DFT results

* Mg2In2O3Te2 in P-3m1: r2SCAN+D3(BJ) (remark: doubtful) density of states within about 0.2 eV of the Fermi level 0.252 states/eV per atom
* Ni2AgAl5 in Imm2: AM05 density of states within about 0.2 eV of the Fermi level 0.425 states/eV per atom
* Mn4AuAl5 in P4/mmm: DFT (LDA) (remark: doubtful: it includes the strain energy of another functional's geometry) formation energy -0.20 eV/atom
* Pd4In3 in R-3, +2.25% uniaxial strain parallel to [1-100]: PET-OMAD-S (machine-learned potential) volume 16.8 Å³/atom
* FePd in R-3m: DFT (LDA) density of states within about 0.2 eV of the Fermi level 0.801 states/eV per atom, mean Fermi velocity 4.044 10⁵ m/s, spin polarisation near the Fermi level -60.14 %, largest spin moment on one atom 2.702 μB, magnetocrystalline anisotropy (positive for an easy axis) 0.038 meV/atom, magnetocrystalline anisotropy per volume (positive for an easy axis) 0.478 MJ/m³ [measured: FePd (P4/mmm): magnetic anisotropy constant = 1.8 MJ/m³; FePd (P4/mmm): ordered moment = 2.9 μB (for Fe, neutron diffraction)]
* TiNb2Ru4Al in R-3m: DFT-HSE06 lowest optical phonon at the zone centre (negative if imaginary) 140.4 cm⁻¹
* Fe2CoPd9 in P4/mmm, +6.75% shear strain between [001] and [100]: SevenNet-l3i5 (machine-learned potential) energy relative to the unstrained cell 21.34 meV/atom, shear stress 6.841 GPa
* PbZn2SnSe4 in Pmmm, lattice fixed to that of PbZn2SnS4: DFT-r2SCAN mean distance to the nearest neighbour 2.739 Å, mean distance from the Se site to its 6 nearest neighbours 2.760 Å